{"formula": "Cu2AgPS4", "sg": "No. 31", "xc": "PET-MAD corrected by r2SCAN, by classical dynamics", "remark": "an upper limit", "log tracer diffusion coefficient of Cu (or its upper limit) at 600 K in the perfect crystal [log₁₀ of cm²/s]": -8.29, "log10 of Cu's ionic conductivity (or its upper limit) at 600 K in the perfect crystal, in dynamics under a potential corrected by DFT [S/cm]": -3.68}
{"formula": "BN", "sg": "No. 42", "xc": "r2SCAN+D4", "volume [Å³/atom]": 9.0, "experiment": "BN (F-43m): volume 5.91 Å³/atom (diffraction)"}
{"formula": "UO2(SeO3)", "sg": "P21/m", "xc": "r2SCAN+rVV10", "formation energy [eV/atom]": -2.23, "experiment": "formation enthalpy -2.2538 eV/atom (298.15 K)"}
{"formula": "wurtzite LaN", "xc": "r²SCAN", "density [g/cm³]": 5.79, "cohesive energy [eV/atom]": 5.86, "experiment": "LaN (Fm-3m): cohesive energy 6.244 eV per atom (heats of formation); LaN (cubic, Fm-3m): density 6.73 g/cm³ (298 K)"}
{"formula": "YNa2CsCl6", "sg": "No. 7", "xc": "r2SCAN+rVV10", "formation energy [eV/atom]": -2.42}
{"formula": "BeZnNa4O4", "sg": "No. 23", "xc": "r²SCAN", "net magnetic moment [μB/atom]": 0.00}
{"formula": "Rh3MnRe", "sg": "No. 107", "xc": "r²SCAN", "largest atomic moment [μB]": 3.67, "magnetisation [T]": 0.00, "size of the spin polarisation at Fermi level [%]": 0.0, "lead of parallel spins over the best other order [meV per magnetic atom]": -231}
{"formula": "HfNF", "sg": "No. 43", "xc": "r²SCAN", "volume [Å³/atom]": 12.2}